First-principles data

1. YVB$_4$ (Pbam, orthorhombic): r2SCAN density 5.07 g/cm3, decomposition energy ΔE$_d$ (compound minus competing phases) -19 meV/atom, cohesive energy 6.34 eV per atom, DOS at the Fermi level 0.18 per eV per atom
2. LaYO$_2$(O$_2$) (Cm, monoclinic): r2SCAN phonon thermal conductivity κ$_{ph}$ in the direction where it is highest, from the Boltzmann equation with r2SCAN at 600 K 4.48 W/m·K
3. SrLa$_2$Cu$_6$ (P6/mmm, hexagonal): r2SCAN density 6.54 g/cm3, decomposition energy ΔE$_d$ (compound minus competing phases) 28 meV/atom, cohesive energy 3.80 eV per atom, DOS at the Fermi level 0.61 per eV per atom
4. stillwellite-type BaBPO$_5$: PBE0 mean atomic volume 13 Å3/atom [measured: volume = 12.92 Å³/atom (diffraction)]
5. ThCo$_2$Ga$_3$ (P6/mmm, hexagonal): r2SCAN width of the photon-energy interval showing hyperbolic behaviour 0.00 eV, CIELAB chroma 5, perceptual lightness L* 77.1, a* (+ red, − green) 2, CIE 1976 colour parameter b* 4, minimum plasma frequency over polarization directions 1.71 eV
6. SrSn$_3$S$_4$ (Pm, monoclinic): PBEsol, with the gap widened to HSE06's high-frequency dielectric constant with the band gap corrected to the HSE06 value 10.9, static dielectric constant with the band gap corrected to the HSE06 value 30.8
7. AlVO4 (P-1): r2SCAN, Reuss's bound at 300 K r2SCAN Reuss-averaged bulk modulus at 300 K 119.5 GPa
8. Sc$_2$BiAs (R$\bar{3}$m, rhombohedral): r2SCAN+rVV10, from the optical spectrum plasma frequency of the Drude term 2.89 eV